First-principles data

Task: estimate the GGA-PBEsol result for LuLaPCl (space group R3m, no. 160).
Answer: density of states within about 0.2 eV of the Fermi level 0.402 states/eV per atom and mean Fermi velocity 4.950 10⁵ m/s

Task: estimate the rev-vdW-DF2 result for an ultrathin sheet of ordered W₀.₅Mo₀.₅O₃ (remark: doubtful).
Answer: ionization potential 8.2 eV

Task: estimate the HSE06@PBE result for ordered Mg₀.₁₂₅Cd₀.₃₇₅Zn₀.₅O (space group P3m1, no. 156).
Answer: calculated band gap 1.9 eV

Q: What does SevenNet-0 (machine-learned potential) give for RbSO2F (space group P21/m)?
A: The volume is 21 Å³ per atom.
When RbSO2F (P21/m) is measured, the volume is 19.46 Å³/atom (diffraction).

Q: What does GGA-PBEsol give for KLaHf2O6 (space group Amm2)?
A: The calculated smallest direct gap is 3.690 eV.

Task: estimate the GGA-PBEsol result for NbCoAl₂ (space group P4/mmm, no. 123) (opposite spins on successive (001) layers).
Answer: density 6.041 g/cm³ and mean distance to the nearest neighbour 2.714 Å

Task: estimate the r²SCAN result for MoSnS3Se (space group P3m1) (on the lattice of VSnS3Se) (remark: doubtful).
Answer: density of states within about 0.2 eV of the Fermi level 0.174 states/eV per atom

Task: estimate the GGA-PBEsol result for cubic BaTiO3 (space group Pm-3m) (at 4 GPa, started as I4/mcm).
Answer: density 6.322 g/cm³, mean distance to the nearest neighbour 2.134 Å and shortest distance from Ti to another atom 1.971 Å
As measured, BaTiO3 (cubic, Pm-3m) at ambient pressure has a density of 6.02 g/cm³.

Task: estimate the GGA-PBEsol result for ordered Hg₀.₂₅Zn₀.₇₅S (space group P4̄m2, no. 115) (-1.2% (001) biaxial strain) (remark: without LO-TO splitting).
Answer: top optical phonon 327 cm⁻¹

Q: What does SevenNet-l3i5 (machine-learned potential) give for RuIn3 (space group P42/mnm) (-1.5% uniaxial strain along [110])?
A: The volume is 23 Å³ per atom.

Task: estimate the r2SCAN+rVV10 result for VSSe (space group P6̄m2, no. 187).
Answer: density of states within about 0.2 eV of the Fermi level 0.241 states/eV per atom, spin polarisation near the Fermi level -27.07 % and largest spin moment on one atom 1.029 μB

Q: What does PET-OMat-S (machine-learned potential) give for ordered Hf₀.₄Zr₀.₆N (space group C2/m, no. 12) (+1.2% (010) biaxial strain)?
A: The volume is 12 Å³ per atom.

Task: estimate the WC result for SnZnSeTe (space group P3m1, no. 156).
Answer: volume 33 Å³ per atom

Task: estimate the WC result for Y2Sc3AlN6 (space group Cm) (remark: doubtful: it includes the strain energy of another functional's geometry).
Answer: energy of formation -2.0 eV per atom

Task: estimate the MACE-MPA-0+D3(BJ) (machine-learned potential) result for B2NAs (space group P-4m2) (+0.5% biaxial strain in the (110) plane) (remark: doubtful: it relaxed to a cell whose proportions differ from the given one's by over 8%; without LO-TO splitting).
Answer: top optical phonon 782 cm⁻¹

Task: estimate the PET-OMat-S (machine-learned potential) result for CuIn₄AuSn₄ (space group C2, no. 5) (+0.75% (001) biaxial strain).
Answer: volume 25 Å³ per atom